First-principles data

tetragonal Lu$_2$MoO$_6$ [I-42m] | r²SCAN | average volume per atom: 13.5 A^3/atom
1T-PtS$_2$ [P-3m1], -1.5% biaxial strain in the (10-10) plane | HSE06+D3 | average volume per atom: 18.2 A^3/atom; vs lab value: unstrained PtS2 (P-3m1): volume 18.26 Å³/atom (diffraction)
MgCd4Te5 [R3m] | LDA | average volume per atom: 33.5 A^3/atom
Ga5Al2SbAs6 [R3m], +2% uniaxial strain along [11-20] | MACE-MPA-0 (machine-learned potential) | average volume per atom: 24.6 A^3/atom
ZrNiGe half-Heusler, +1.5% biaxial strain in the (001) plane | SG4 | average volume per atom: 16.8 A^3/atom
monoclinic AgIn$_2$NiBiSb [C2], at 2 GPa | HSE06 | average volume per atom: 21.4 A^3/atom
orthorhombic Ba$_2$Br$_5$ [Ibam], -2.25% biaxial strain in the (001) plane | rev-vdW-DF2 | average volume per atom: 32.2 A^3/atom
tetragonal ZrCo$_2$P$_2$ [I4/mmm] | HSE06 | average volume per atom: 12.5 A^3/atom
eta-Mn$_3$N$_2$ [I4/mmm] | PBEsol | average volume per atom: 9.2 A^3/atom
tetragonal Sc$_2$RuAg$_2$ [I4/mmm] | PET-OMat-S (machine-learned potential) | average volume per atom: 18.1 A^3/atom
tetragonal MgZnS$_2$ [P-4m2], +2% biaxial strain in the (001) plane | r²SCAN | average volume per atom: 21.3 A^3/atom
tetragonal Sr$_2$OTe [P4/nmm] | r²SCAN | average volume per atom: 27.4 A^3/atom
orthorhombic Rb$_2$TlAsO$_4$ [Imm2] | PBEsol | average volume per atom: 20.1 A^3/atom
Ta4CrRu3N4 [I4mm] | PBEsol | average volume per atom: 11.5 A^3/atom
monoclinic Pt$_5$Cd [C2/m] | r²SCAN | average volume per atom: 15.8 A^3/atom
trigonal Ti$_3$Se$_2$Te$_4$ [P-3m1] | HSE06+D3(BJ) | average volume per atom: 22.9 A^3/atom
orthorhombic ScAl$_3$N$_4$ [Amm2], -0.8% uniaxial strain along [010] | r²SCAN | average volume per atom: 11.4 A^3/atom
hexagonal BaAgSn [P6$_3$/mmc] | MACE-MPA-0 (machine-learned potential) | average volume per atom: 33.4 A^3/atom
monoclinic In$_2$Ga$_2$Se$_3$Te [Cm] | rVV10 | average volume per atom: 29.6 A^3/atom
cubic Rb$_3$KH$_4$ [Pm-3m] | r²SCAN+D3(BJ) | average volume per atom: 25.3 A^3/atom
tetragonal KNaLiAsS$_4$ [I-4] | HSE06 | average volume per atom: 24.2 A^3/atom
tetragonal In$_4$GaP$_5$ [I-4], -4.5% uniaxial strain along [100] | HSE06 | average volume per atom: 24.1 A^3/atom
alpha-Zn$_2$V$_2$O$_7$, -1.5% uniaxial strain along [001] | MS-PBEl (remark: doubtful: the cell may not be fully relaxed) | average volume per atom: 13.9 A^3/atom; vs lab value: unstrained Zn2V2O7 (C2/m): volume 12.71 Å³/atom (diffraction)
rhombohedral BaGeO$_3$ [R-3] | PBEsol | average volume per atom: 14.0 A^3/atom